Computed values

Within r2SCAN meta-GGA, Ba2H6CoO6 in P21/c is found to have a maximum site-projected spin moment of 2.527 μB.
The (11-20) face of YScAlN3 in P3m1 (film thickness 8.0 Å) was studied in DFT (PBEsol), where its VBM depth below vacuum equals 3.21 eV.
YNi2Si2 in I4/mmm was studied in AM05, where its N(E) within ~0.4 eV of E_F equals 0.614 states/eV per atom.
A Br-for-Se substitution (site 1 of 3) in In2Ga2Se3Te in P1 (1 in every 12, with +1% equibiaxial strain parallel to (100) in the ordered crystal's frame) was studied in PBE+D3(BJ), where its substitution energy E_sub equals 0.57 eV.
Experimentally, SiO2 (phase not stated) has an electron affinity of 0.9 eV. The (0001) face of low quartz (SiO2) (film thickness 11.0 Å) was studied in PBE0@PBE, where its conduction band minimum below the vacuum level equals 3.85 eV.
A Sr-for-La substitution in LaZnSbS in P4/nmm (sublattice concentration 1/8) was studied in r2SCAN meta-GGA, where its N(E) within ~0.4 eV of E_F equals 0.189 states/eV per atom.
AlGaH6 in Imma was studied in AM05, where its highest zone-center phonon frequency of the computed cell equals 1783 cm-1 and its E_mix (ref. AlH3 and GaH3, both Fd-3m) equals 9.956 meV/atom.
Within DFT (PBEsol), the (100) face of C54 TiGe2 in Fddd (film thickness 6.2 Å) (remark: doubtful: it includes the strain energy of another functional's geometry) is found to have a surface energy γ of 1.82 J m-2.
Within revPBE, a Ta-for-W substitution in CrWN2 in Pmm2 (x_Ta = 25%) is found to have a N(E) within ~0.4 eV of E_F of 0.591 states/eV per atom.
A Sc-for-Ti substitution in TiB in Pnma (sublattice concentration 1/16) was studied in DFT (PBEsol), where its N(E) within ~0.4 eV of E_F equals 0.551 states/eV per atom.
A neutral missing Se atom (site 6 of 7) in Ga8Se7S in P1 (32-atom supercell) was studied in PBE+D3(BJ), where its mean outward displacement of first-shell atoms from the defect site equals -0.208 Å and its largest host-atom relaxation distance equals 0.221 Å.
The (110) face of V2MnCo in P4/mmm (film thickness 4.0 Å) was studied in r2SCAN meta-GGA (remark: doubtful: it includes the strain energy of another functional's geometry), where its surface energy γ equals 2.62 J m-2.
Within PET-OMat-S (machine-learned potential), a neutral Pb-on-Te antisite (site 4 of 4) in kochkarite (PbBi4Te7) in P-3m1 (36-atom cell, from the pure elements) (remark: doubtful: it includes the strain energy of another functional's geometry) is found to have an E_f of 1.80 eV.
Experiment gives Co (Fm-3m) a mean surface energy of 1.95 J/m² (solid at melting point). Within PET-OMat-S (machine-learned potential), the (001) surface of Co in Fm-3m (5.3 Å film) is found to have a surface energy γ of 2.62 J m-2.
Within DFT (PBEsol), the (0001) surface of hexagonal diamond Sn in P63/mmc (11.4 Å film, hydrogen-capped) is found to have a N(E) within ~0.2 eV of E_F of 0.028 states/eV per atom and a surface formation energy with respect to the bulk and H2 molecules of 0.373 J m-2.
Within DFT (PBEsol), a thin film exposing the (001) face of MoSi2 (~8 Å thick, outermost Si replaced by As) is found to have a ⟨d_NN⟩ of 2.614 Å, a distance between the outermost atomic planes of 6.721 Å and a nearest-neighbour separation between a substitutional atom and the host film of 2.672 Å.
The (001) face of GeSiN2O in P21 (film thickness 19.2 Å) was studied in DFT (PBE) (remark: doubtful: it includes the strain energy of another functional's geometry), where its surface energy γ equals 1.50 J m-2.
As measured, MgO (Fm-3m) has a formation enthalpy of -601.7 kJ/mol (298 K, coarse-crystalline). MgO in Fm-3m was studied in r2SCAN meta-GGA, where its formation energy per atom equals -3.04 eV per atom.
The (100) surface of Cd2SeS in Pmn21 (4.3 Å film) was studied in PET-MAD-S 1.6+D3(BJ) (machine-learned potential), where its surface energy γ equals 0.45 J m-2.
Experiment gives ScAlO3 (Pnma) a transverse speed of sound of 4.86 km/s (polycrystal, bulk density 4.15 g/cm3). ScAlO3 in R3c was studied in rigid-ion Morse (force field), where its speed of sound (shear waves, polycrystal) equals 5.173 km s⁻¹ and its Debye characteristic temperature from elastic data equals 795.9 K.
When bulk WMoS4 (alloy, P63/mmc) is measured, the smallest direct gap is 1.92 eV (80 K, reflectance). A 2D sheet of WMoS4 in Pmma (2-layer) was studied in HSE06 hybrid DFT, where its calculated smallest valence-to-conduction band gap at the same k-point equals 2.223 eV.
Mn3Co3AsP2 in P-62m was studied in MACE-MPA-0 (machine-learned potential), where its Voigt–Reuss–Hill shear modulus equals 70.20 GPa, its Young's modulus E in the Hill approximation equals 178.5 GPa, its stiffness matrix element C11 equals 230.1 GPa, its stiffness matrix element C12 equals 72.31 GPa, its stiffness matrix element C13 equals 97.51 GPa and its stiffness matrix element C33 equals 179.0 GPa.
Rb2PtCl3Br3 in R3m was studied in r²SCAN+D3(BJ), where its calculated VBM–CBM gap equals 1.86 eV.
BeCdO2 in Pmn21 was studied in MACE-MPA-0 (machine-learned potential), where its atomic volume equals 10.7 Å³/atom.